| Compound | Symmetry | System | experimental value | Functional | Result |
|---|---|---|---|---|---|
| HfPdSi | #62 | (001) plane strained biaxially by -1.5% | unstrained HfPdSi (Pnma): volume 16.05 Å³/atom (diffraction) | PET-MAD-S 1.6 (machine-learned potential) | volume per atom 15.7 A^3/atom |
| rhombohedral Cr2Se3 | R-3 | -2% biaxial strain in the (0001) plane | unstrained Cr2Se3 (R-3): ordered moment 2.6 μB (for Cr, 6.5 K, quoted from the magnetic structure study of Adachi et al.) | PBEsol | electronic DOS in a window of about ±0.2 eV centered on the Fermi energy 0.250 states/eV per atom; near-E_F spin polarization 70.82 %; max. atomic spin moment m_s 2.827 μB; E_strain 6.586 meV/atom; average in-plane stress (σ_xx + σ_yy)/2 (tensile > 0) -2.500 GPa |